| formula | space group | case | theory | remark | bulk modulus B$_0$ [GPa] | measured |
|---|---|---|---|---|---|---|
| FeCu$_3$S$_4$ | P-43m, no. 215 | - | SevenNet-l3i5 (machine-learned potential) | - | 34 | - |
| Mg$_4$ZnSiAl$_4$ | Pmma, no. 51 | 2/2 superlattice | HSE06 | - | 59 | - |
| GaAlFe$_2$Co$_4$ | Pmmn, no. 59 | 2/2 superlattice | PBEsol | - | 213 | - |
| rock-salt lead monosulfide | - | - | LDA | - | 65 | bulk modulus 59.3 GPa (galena, single crystal, 298 K, from single-crystal elastic constants) |
| WFePt2 | P4/mmm | - | r2SCAN | - | 253 | - |
| Al$_3$CuTiSc | P-6m2, no. 187 | 2/2 superlattice | MACE-MPA-0 (machine-learned potential) | - | 88 | - |
| α-ditantalum carbide | - | - | r2SCAN | - | 273 | - |
| Y2Pt4PbGe | P-3m1 | 1 + 1 superlattice | PET-OMat-S (machine-learned potential) | - | 117 | - |
| AuCdPd$_4$W$_2$ | R-3m, no. 166 | 1/1 superlattice | PBEsol | - | 202 | - |
| La2Lu2Si2O | I4/mmm | - | SevenNet-l3i5 (machine-learned potential) | - | 93 | - |
| CuCo$_2$ | I4/mmm, no. 139 | - | SevenNet-0 (machine-learned potential) | doubtful: it relaxed to a cell whose proportions differ from the given one's by over 8% | 235 | - |
| CoSmGe | P4/nmm, no. 129 | - | MACE-MPA-0 (machine-learned potential) | - | 77 | - |
| GaCoRhMn | F-43m, no. 216 | - | SevenNet-l3i5 (machine-learned potential) | - | 155 | - |
| MnZrGeC | P-6m2, no. 187 | - | PET-OMat-S (machine-learned potential) | - | 145 | - |
| InScN$_2$ | P-42$_1$m, no. 113 | 2/2 superlattice | PET-OMat-S (machine-learned potential) | - | 115 | - |
| NbSe2H | R3m | - | rVV10 | - | 53 | - |
| Rh$_2$IrCoMo$_2$Ta$_2$ | Pmmm, no. 47 | 1/1 superlattice | HSE06 | - | 285 | - |
| CuLiSr$_2$P$_2$ | Pmm2, no. 25 | 2/2 superlattice | PET-OMat-S (machine-learned potential) | - | 50 | - |
| Al$_3$CuPt$_4$ | Pmmm, no. 47 | - | MACE-MPA-0 (machine-learned potential) | - | 207 | - |
| CuAu-ordered copper indium disulfide | P-4m2, no. 115 | - | BEEF-vdW | - | 60 | CuInS2 (I-42d): bulk modulus 75 GPa |
| CaBaSi$_4$ | P6/mmm, no. 191 | 1/1 superlattice | r2SCAN | doubtful: differences from other cells or methods may come from unequal k-meshes, smearings or other settings | 58 | - |
| Ru$_2$Hf$_2$SiGe | P-6m2, no. 187 | 1/1 superlattice | PBEsol | - | 195 | - |
| InBiAsP | P3m1, no. 156 | 3/3 superlattice | PET-OMAD-S (machine-learned potential) | - | 69 | - |
| L12 Co$_3$Pt | - | - | MACE-MPA-0 (machine-learned potential) | - | 216 | - |
| Y$_{10}$BC | P2/m, no. 10 | 1/1 superlattice | MACE-MPA-0 (machine-learned potential) | - | 45 | - |
| Au$_2$W$_3$Ta$_3$ | R-3, no. 148 | 2/2 superlattice | EAM (force field) | - | 246 | - |
| ruthenium dinitride | Pnnm, no. 58 | - | PET-OMat-S (machine-learned potential) | - | 272 | bulk modulus 330 GPa (equation of state) |
| Zn₂PtPdO₄ | #166 | 1/1 superlattice | MACE-MPA-0 (machine-learned potential) | - | 122 | - |
| SnGeO$_4$ | P-42$_1$m, no. 113 | 2/2 superlattice | r2SCAN | - | 226 | - |
| AlCsAsH | P3m1, no. 156 | - | LDA | - | 39 | - |
| TaZrC$_2$ | R-3m, no. 166 | 2/2 superlattice | PBEsol | - | 288 | - |
| InAgSeS | P3m1, no. 156 | 3/3 superlattice | PBEsol | - | 78 | - |